First-principles data

We ran DFT-LDA on Cd2SSe in P4/mmm and found that its cell volume per atom is 20.5 A^3/atom. When RbSbF<sub>6</sub> in R-3 is calculated with SevenNet-l3i5 (machine-learned potential), the cell volume per atom is 17.8 A^3/atom. When Zn<sub>3</sub>CdSe<sub>4</sub> in Pmm2 (ε<sub>biax</sub> = +2.4% in the (100) plane) is calculated with DFT (PBE), the cell volume per atom is 25.8 A^3/atom. We ran DFT (PBEsol) on D022 Al<sub>3</sub>V and found that its cell volume per atom is 14.4 A^3/atom. We ran DFT (PBEsol) on NaCl-type SnS and found that its cell volume per atom is 23.6 A^3/atom. As measured, SnS (Fm-3m) has a volume of 24.39 Å³/atom (diffraction). We ran SCAN on cubic VC and found that its cell volume per atom is 8.9 A^3/atom. Experimentally, it has a volume of 9.14 Å³/atom (diffraction). When CoTi in P-6m2 is calculated with DFT (PBEsol), the cell volume per atom is 13.0 A^3/atom. When CuLi<sub>3</sub>B<sub>4</sub>C<sub>4</sub> in P2/m (+1.5% uniaxial deformation along [001]) is calculated with DFT (PBEsol), the cell volume per atom is 7.8 A^3/atom. We ran DFT (PBEsol) on AlB2-type ScB<sub>2</sub> and found that its cell volume per atom is 9.9 A^3/atom. Measurements on ScB2 (P6/mmm) find a volume of 10.08 Å³/atom (diffraction). We ran SevenNet-0 (machine-learned potential) on ReMnBa<sub>2</sub>Sb<sub>4</sub> in I-4m2 and found that its cell volume per atom is 30.0 A^3/atom. We ran DFT (PBEsol) on GeBiSbTe₄ in No. 160 (+2% biaxial strain in the (0001) plane) and found that its cell volume per atom is 30.3 A^3/atom. We ran DFT (PBE) on SnGeTe<sub>2</sub> in Cm (ε<sub>biax</sub> = +0.75% in the (001) plane) and found that its cell volume per atom is 31.3 A^3/atom. When SnGa<sub>2</sub>Sr in P4/mmm (at a pressure of 0.5 GPa) is calculated with PET-OMAD-S (machine-learned potential), the cell volume per atom is 23.2 A^3/atom. When Bi<sub>3</sub>La<sub>4</sub> in I-43d is calculated with PET-OMat-S (machine-learned potential), the cell volume per atom is 34.5 A^3/atom. When Fe<sub>3</sub>Mn in Pm-3m is calculated with MACE-MPA-0 (machine-learned potential), the cell volume per atom is 11.0 A^3/atom. We ran MACE-MPA-0 (machine-learned potential) on GaPdCo<sub>6</sub>N<sub>2</sub> in P4/mmm and found that its cell volume per atom is 10.5 A^3/atom. We ran DFT (PBE) on Hf<sub>2</sub>AlRbS<sub>5</sub>O in Amm2 and found that its cell volume per atom is 23.2 A^3/atom. We ran r2SCAN meta-GGA on InScO<sub>3</sub> in Cm and found that its cell volume per atom is 12.6 A^3/atom. We ran DFT (PBEsol) on TaTiS<sub>4</sub> in Cmmm and found that its cell volume per atom is 19.4 A^3/atom. We ran DFT (PBEsol) on HfTiCN in Cm (+0.75% uniaxial deformation along [010]) and found that its cell volume per atom is 10.8 A^3/atom. We ran PET-MAD-S 1.6 (machine-learned potential) on GeGa<sub>2</sub>Te<sub>4</sub> in I-4m2 and found that its cell volume per atom is 27.8 A^3/atom. We ran DFT (PBE) on ZnPbSSe in P4/mmm (at a pressure of 6 GPa) and found that its cell volume per atom is 21.6 A^3/atom. We ran DFT (PBEsol) on MoW<sub>2</sub>O<sub>9</sub> in P-3m1 (ε<sub>biax</sub> = +0.75% in the (0001) plane) and found that its cell volume per atom is 13.8 A^3/atom. When AlCu<sub>2</sub>ScO<sub>4</sub> in P-3m1 is calculated with DFT (PBE), the cell volume per atom is 11.6 A^3/atom.